Crystal	Symmetry	Theory	Mean atomic volume [Å^3/atom]	expt.
AcZn2AlSi	Imm2	r²SCAN	20.3	-
BaSr2Ag6	P6/mmm	r²SCAN	27.7	-
VCrAl	I4mm	r²SCAN	14.0	-
La2AuSn8	P4/mmm	r²SCAN	27.4	-
Zr2CoRh	P2_1/m	r²SCAN	17.2	-
BiU3N4	P4/mmm	r²SCAN	17.0	-
Co2PdS4	Fd-3m	r²SCAN	15.5	-
Lu2Ti2O7 (lutetium titanate)	P2_1	r²SCAN	11.3	-
WRuAl	Cmcm	r²SCAN	14.3	-
Fe4ZnC	C2/c	r²SCAN	11.0	-
LaPtSb	P6_3/mmc	r²SCAN+rVV10	25.1	-
CaAgAu3	Cmcm	r²SCAN	20.9	-
Li4CoPoO6	C2	r²SCAN+U	9.8	-
LaMnO3 (lanthanum manganite)	P6_3/mmc	r²SCAN+U	14.3	LaMnO3 (Pnma): volume = 12.24 Å³/atom (diffraction)
Co2ZrGe	Fm-3m	r²SCAN	13.7	-
C16H12N2	P21/c	r²SCAN+rVV10	8.7	-
La12GaSi5	Immm	r²SCAN	30.1	-
Ag2Zn2Mo3O12	P1	r²SCAN	14.2	-
Y4NpN5	I4/m	r²SCAN	14.7	-
CaRh	Cmcm	r²SCAN	20.5	-
Cu2Mo3Se4	P-1	r²SCAN	19.6	volume = 18.30 Å³/atom (173 K, diffraction)
ScSnF5	C2/c	r²SCAN	16.1	-
Sr2NiRuGa6	C2/m	r²SCAN	20.4	-
Nb6IrAu	Pm-3	r²SCAN	17.4	-
Nb12SnSb3	Pmmm	r²SCAN	18.5	-
CaRhZn2	Cmcm	r²SCAN	18.8	-
ZrOSe	P4/nmm	r²SCAN	15.0	-
CaCuZn4	Pmma	r²SCAN	17.0	-
Sr2ScNbO6	P2_1/c	r²SCAN	13.1	-
Ba6Lu2Mo3O18	R-3m	r²SCAN	14.5	-
Sr3AgGa	Cmcm	r²SCAN+rVV10	33.6	-
Cs2Li3AlO4	Ibam	r²SCAN	14.6	-